Simulation summary

crystal & space group & case & expt. & functional & result \\
\hline
cochromite (cobalt chromite) & - & -0.8% biaxial strain in the (001) plane & unstrained CoCr2O4 (Fd-3m): volume 10.34 Å³/atom (diffraction) & MACE-MPA-0 (machine-learned potential) & volume per atom 10.7 Å³/atom \\
Mg-Pd-Au compound MgPd6Au & P4/mmm & +4.5% biaxial strain in the (110) plane & - & vdW-DF-C09 & density of electronic states g(E) within roughly 0.2 eV on either side of the Fermi level 0.992 states/eV per atom \\
Sc2GaN3 & P-3m1 & - & - & DFT (PBEsol) & crystallographic density D_x 5.288 g/cm3; ⟨d_NN⟩ 2.183 angstrom; lattice parameter along the a axis 3.124 angstrom; unit-cell edge length c 7.492 angstrom; mean bond length between the Ga site and its 6 nearest neighbours 2.156 angstrom \\
NaGaSeTe & P-6m2 & - & - & DFT-LDA & density of electronic states g(E) within roughly 0.2 eV on either side of the Fermi level 0.988 states/eV per atom \\
Li2TaNbP2I2 & P-6m2 & - & - & DFT (PBEsol) & crystallographic density D_x 6.399 g/cm3; ⟨d_NN⟩ 2.559 angstrom; lattice parameter along the a axis 3.553 angstrom; unit-cell edge length c 42.98 angstrom; mean bond length between the I site and its 6 nearest neighbours 3.061 angstrom \\
Te & Pm-3m & -1% uniaxial strain along [110] & unstrained Te (P3121): volume 34.00 Å³/atom (diffraction) & rSCAN & volume per atom 32.3 Å³/atom \\
BiVO4 & P4/nbm & +2.4% uniaxial strain along [100], other dimensions held & - & DFT (PBEsol) & E(ε) − E(0) 3.722 meV per atom; uniaxial normal stress (compression negative) 3.848 GPa \\
SnGe & Cm & -1% biaxial strain in the (001) plane & - & DFT (PBE) & lattice parameter along the a axis 6.113 angstrom; b-axis length 5.560 angstrom; unit-cell edge length c 11.19 angstrom; crystallographic density D_x 6.682 g/cm3; ⟨d_NN⟩ 2.763 angstrom; shortest bond length from Ge to its first coordination sphere 2.687 angstrom \\